First-principles data

r²SCANh predicts that triclinic ordered Sr8AuZr1.5Ti5.5O24 (space group P1, #1) has a density of 5.61 g/cm³.

DFT (r2SCAN) predicts that orthorhombic WGa2 (space group Cmcm, #63) has a shear modulus of 112 GPa and a Young's modulus of 277 GPa.

hybrid DFT (HSE06) predicts that MgZn3Te4 (space group I-42m) has a calculated band gap of 2.45 eV. Experimentally, MgZn3Te4 (alloy, F-43m) has a band gap of 2.4 eV (UV-vis-NIR transmittance).

r²SCAN+rVV10 gives monoclinic Tl4HfS4 (space group P21/c, #14) a density of 7.22 g/cm³, an energy above competing phases of 76 meV/atom and a cohesive energy of 4.03 eV/atom.